[r²SCAN] tetragonal Hf₂RuNi (P4/mmm): theoretical electronic band gap = 0.00 eV
[GGA-PBEsol] orthorhombic TaSbO₅ (Cmcm): theoretical electronic band gap = 2.00 eV
[HSE] wurtzite SiGe (P63mc), +1.2% uniaxial strain along [11-20] (remark: doubtful: the step to a band edge, which was taken from another method's bands, may not hold here): theoretical electronic band gap = 0.87 eV [measured: Si0.5Ge0.5 (alloy, amorphous): optical gap = 1.45 eV (film, hydrogenated a-Si,Ge:H, about 50 at.% Ge, glow discharge, Tauc plot)]
[GW (G0W0 from PBE)] Al2PSb (R3m): theoretical electronic band gap = 1.14 eV
[LDA] orthorhombic TiNiSn (Amm2): theoretical electronic band gap = 0.00 eV
[GGA-PBEsol] tetragonal Na₂Ba₂H₃F₃ (P-4m2): theoretical electronic band gap = 3.29 eV
[GGA-PBEsol] InAlN2 (I-42d), +3.6% biaxial strain in the (001) plane: theoretical electronic band gap = 1.10 eV [measured: Al0.5In0.5N (alloy, wurtzite, P63mc): optical gap = 2.56 eV (film, sputtered on sapphire, degenerate n-type 10^20-10^21 cm-3, Burstein-Moss shifted)]
[PBE0@PBE] orthorhombic CdZn₃Se₃Te (Pmm2), +5.4% shear, axes [010] and [100]: theoretical electronic band gap = 2.25 eV
[GGA-PBE] cubic Cd₃PbS₄ (Pm-3m): theoretical electronic band gap = 0.00 eV
[HSE06@PBE] monoclinic Al₃B₃N₅As (Cm): theoretical electronic band gap = 1.87 eV
[GW (G0W0 from PBE)] HfTiS4 (P-3m1), +2% biaxial strain in the (0001) plane, other dimensions held: theoretical electronic band gap = 1.09 eV
[GGA-PBE] cubic CoRuAl₂ (Fm-3m): theoretical electronic band gap = 0.00 eV
[LDA] monoclinic WMoSi₄ (P2), (001) in-plane biaxial strain of +1%: theoretical electronic band gap = 0.00 eV
[LDA] rutile VO₂: theoretical electronic band gap = 0.00 eV [measured: VO2 (monoclinic M1, P21/c): band gap = 0.6 eV]
[PBE0] cubic BP: theoretical electronic band gap = 2.80 eV [measured: band gap = 2.0 eV (300 K)]
[PBE0@PBE] chalcopyrite BeSnAs₂ (I-42d), ε_[110] = +1%, uniaxial: theoretical electronic band gap = 1.76 eV